HSE06 hybrid DFT predicts that ordered Al0.25Ga0.75Se in C2, no. 5 has a volume of 24.2 A^3/atom.
MACE-MPA-0 (machine-learned potential) gives Hf4AlPb in I422 a volume of 21.7 A^3/atom.
DFT (PBEsol) gives ordered In0.2Al0.8P in Imm2, no. 44 a volume of 21.3 A^3/atom.
rVV10 gives SnHf2S6 in P-3m1, no. 164 a volume of 23.0 A^3/atom.
r²SCAN+rVV10 predicts that NbF2Cl2 in P2/c (at 4.5 GPa) has a volume of 17.0 A^3/atom.
r2SCAN meta-GGA gives Dy2AsO2 in I4/mmm, no. 139 a volume of 18.1 A^3/atom.
MACE-MPA-0 (machine-learned potential) predicts that SnNbZr in I4/mmm, no. 139 (+2% biaxial strain in the (110) plane) has a volume of 22.1 A^3/atom.
r2SCAN meta-GGA predicts that Ga5NAs4 in Imm2, no. 44 has a volume of 20.0 A^3/atom.
PET-OMat-S (machine-learned potential) gives InCu2Sr2Si in P4mm, no. 99 a volume of 24.4 A^3/atom.
PET-OMAD-S+D3(BJ) (machine-learned potential) gives Ga3Tl3SeS2Te3 in P1, no. 1 (at 3 GPa) a volume of 22.6 A^3/atom.
MS-B86bl predicts that ZnCu2I2Cl2 in Cmm2, no. 35 has a volume of 27.7 A^3/atom.
r2SCAN meta-GGA predicts that HfAu2Cs2Se3S in P1, no. 1 has a volume of 30.5 A^3/atom.
r²SCAN+SOC predicts that Pb4GeSn3 in Amm2 (-1.6% biaxial strain in the (010) plane) has a volume of 36.2 A^3/atom.
r²SCAN+rVV10 predicts that InV2 in I4/mmm, no. 139 (+1.5% uniaxial strain along [001]) has a volume of 15.8 A^3/atom.
MS-B86bl gives MgSrS2O8 in P-3m1, no. 164 a volume of 13.8 A^3/atom.
r2SCAN meta-GGA predicts that SnAgZr in P63mc, no. 186 has a volume of 20.7 A^3/atom.
vdW-DF3-opt1 predicts that Ag3Cu in Pm-3m has a volume of 15.6 A^3/atom.
HSE06 hybrid DFT predicts that tricalcium dibismuthide in P-3m1, no. 164 (remark: doubtful: it relaxed to a cell whose proportions differ from the given one's by over 8%) has a volume of 35.8 A^3/atom.
DFT (PBEsol) predicts that ordered Ga0.6In0.4Bi in I-4m2, no. 119 (+1.6% biaxial strain in the (100) plane) has a volume of 34.8 A^3/atom.
optB88-vdW gives InCuSSe in I212121, no. 24 a volume of 23.9 A^3/atom.
HSE06 hybrid DFT gives Ge2SnTe3S in Cm, no. 8 a volume of 29.3 A^3/atom.
DFT (PBEsol) predicts that tungsten digermanide in P6222, no. 180 has a volume of 14.9 A^3/atom.
HSE06 hybrid DFT predicts that hafnium disilicide in P6222, no. 180 has a volume of 16.0 A^3/atom. As measured, HfSi2 (Cmcm) has a volume of 16.23 Å³/atom (diffraction).
SG4 predicts that RhLa2CaSr in P4/mmm, no. 123 has a volume of 36.4 A^3/atom.
r2SCAN meta-GGA gives Au2TlSb in R-3m, no. 166 a volume of 24.2 A^3/atom.
DFT (PBEsol) predicts that TiCs2Cl4Br2 in C2/m, no. 12 has a volume of 30.3 A^3/atom.
r²SCAN+SOC gives ordered Ta0.25Nb0.75Mo in Pmmm, no. 47 (+0.8% uniaxial strain along [010]) a volume of 16.7 A^3/atom.
HISS gives PdLaGe2Si in I4mm, no. 107 (+2% biaxial strain in the (100) plane) a volume of 19.7 A^3/atom.
rSCAN gives ZnCu3 in P-6m2, no. 187 a volume of 12.0 A^3/atom.
PET-OMat-S (machine-learned potential) gives VTaMo2C2 in Cm, no. 8 a volume of 12.6 A^3/atom.
SG4 gives CaMgAg2 in C2/m a volume of 22.1 A^3/atom.
N12 predicts that AlRuMg in Pmmm, no. 47 has a volume of 17.8 A^3/atom.